First-principles data

A (100)-oriented surface of D022-Ga3Ti (3.8 Å film) was studied in SCAN, where its electron work function equals 4.2 eV.
Within HSE06@PBE, a (010)-oriented surface of Ga4InAlAs6 (space group #8) (18.2 Å film) is found to have a calculated Eg (direct) of 1.600 eV.
Within DFT-PBE, a substitutional Si impurity at the P site (Si_P) in Al2NP (space group #8) (under -2.25% of biaxial strain in the (10-10) plane (on the ordered crystal's own axes), 25% Si) is found to have a unit-cell parameter a of 6.167 Å, a b of 3.411 Å, a c-axis length of 5.664 Å, a doped-site bond distance d_avg, averaged over the 4 nearest neighbours of 2.321 Å and a relative change in mean atomic volume of 0.471 %.
A (010)-oriented surface of PdSeS (space group #14) (11.5 Å film) was studied in DFT (LDA) (remark: doubtful: it includes the strain energy of another functional's geometry), where its surface energy γ equals 0.8 J/m2.
Within DFT-PBE, ordered NiGe0.5Si0.5 (space group #26) is found to have a unit-cell parameter a of 3.452 Å, a b of 5.729 Å, a c-axis length of 5.250 Å, a calculated density of 6.976 g/cm³, an average nearest-neighbor distance ⟨dNN⟩ of 2.317 Å and a shortest nearest-neighbor distance of 2.291 Å.
A neutral Zr vacancy defect (Vac_Zr) in ordered Hf0.5Zr0.5O2 (space group #7) (24-atom cell, from the pure elements) was studied in DFT-PBE, where its formation energy E_f equals 16.6 eV.
Within DFT-PBEsol, a (010)-oriented surface of SnZnNa2O4 (space group #12) (4.7 Å film) is found to have a VBM depth below vacuum of 4.2 eV.
A (10-11)-oriented surface of ilmenite NbNaO3 (8.9 Å film) was studied in SevenNet-l3i5 (machine-learned potential), where its surface energy γ equals 0.6 J/m2.
Within DFT-PBE, a (100)-oriented surface of ordered In0.2Ga0.8P (space group #44) (5.9 Å film) is found to have a surface energy γ of 0.7 J/m2.
Within rev-vdW-DF2, a sheet of α-MoO3 (space group Pnma) (1 layer) is found to have an E_form of -2.1 eV per atom.
Mo2W2Ta (space group #12) was studied in EAM (force field) (remark: without LO-TO splitting), where its maximum zone-center phonon frequency (no LO-TO splitting) equals 237 1/cm.
A nanosheet of SnCuO2 (space group #99) (2 layers) was studied in PBE+D3(BJ) (remark: doubtful), where its electronic density of states near the Fermi level (within about 0.2 eV) equals 0.306 states/eV per atom.
A (100)-oriented surface of ordered PdSn0.5Ge0.5 (space group #31) (3.6 Å film) was studied in DFT (LDA), where its electron work function equals 4.7 eV.
PbCa2O4 (space group #55) was studied in MACE-MPA-0 (machine-learned potential), where its mean atomic volume equals 14 Å³/atom. Measurements on PbCa2O4 (Pbam) find a volume of 13.73 Å³/atom (diffraction).
Within HSE06@PBE, the (11-20) surface of PbSnSSe (space group R3m) (6.3 Å film) is found to have a calculated band gap Eg of 0.6 eV.
Within BLYP, Bi substituting for Te in PbTe (space group Fm-3m) (1 in 16) (remark: doubtful: it includes the strain energy of another functional's geometry) is found to have an energy of substitution of 1.6 eV.
Within PET-OMat-S (machine-learned potential), a substitutional In impurity at the Si site (In_Si) (site 5 of 5) in ordered Si0.5Ge0.5 (space group #1) (1 in 15) is found to have an energy of substitution of 0.8 eV.
Within PET-OMat-S (machine-learned potential), NiMo (space group #129) is found to have a mean atomic volume of 13 Å³/atom.
A sheet of W2S3Se (space group Cm) (1 layer) was studied in rev-vdW-DF2, where its average nearest-neighbor distance ⟨dNN⟩ equals 2.434 Å, its thickness d from the bottommost to the topmost atom equals 3.310 Å, its unit-cell parameter a equals 3.201 Å and its b equals 5.539 Å.
A neutral S-on-Se antisite in a sheet of Sn2SeS3 (36-atom cell) was studied in DFT-PBE, where its electron affinity equals 5.3 eV.
A neutral N vacancy defect (Vac_N) in ZrHfCN (space group #160) (28-atom cell, from the pure elements) was studied in PET-OMAD-S (machine-learned potential), where its formation energy E_f equals 3.7 eV.
A (10-10) film of GeTe (about 7 Å thick) was studied in DFT-PBE, where its electron affinity equals 4.1 eV.
Within DFT-r2SCAN, SnCoO3 (space group #148) is found to have a largest local magnetic moment (spin contribution) of 2.625 Bohr magnetons.
Within PBE+D3(BJ), a sheet of BiSbSeTe2 (space group C2/m) (2 layers) is found to have a VBM depth below vacuum of 4.9 eV.
Within DFT-PBE, a neutral Ba vacancy in CsBaSb4 (space group Pm) (36-atom cell) is found to have an electronic density of states near the Fermi level (within about 0.4 eV) of 0.411 states/eV per atom.
Within AM05, rock-salt HfC is found to have a mean atomic volume of 12 Å³/atom.
A (010)-oriented surface of ordered Zr0.5Ti0.5Si2 (space group #38) (5.4 Å film) was studied in DFT-r2SCAN, where its surface energy γ equals 2.1 J/m2.
Sc2AlIn3N6 (space group Cm) was studied in HSE06+D3(BJ)-ATM (remark: doubtful: it includes the strain energy of another functional's geometry), where its mixing energy relative to ScInN2 and AlInN2 in the R3m structure equals -1.289 meV/atom.
Within vdW-DF-cx, a (100)-oriented surface of TaPO5 (space group #129) (6.5 Å film) is found to have a VBM depth below vacuum of 7.9 eV.
A (010)-oriented surface of ordered GaAs0.8Sb0.2 (space group #8) (4.1 Å film) was studied in DFT-PBE, where its electron affinity equals 3.8 eV.
ordered Sc0.5Al0.5N (space group #12) was studied in r2SCAN+D3(BJ), where its max. Γ phonon freq. (computed cell) equals 742.4 1/cm.
Within DFT-PBE, a (11-20)-oriented surface of ZrSiC2 (space group #160) (6.6 Å film) is found to have an average nearest-neighbor distance ⟨dNN⟩ of 1.934 Å, an extent of the slab's atomic coordinates along the surface normal of 5.343 Å and a shortest nearest-neighbor distance of 1.829 Å.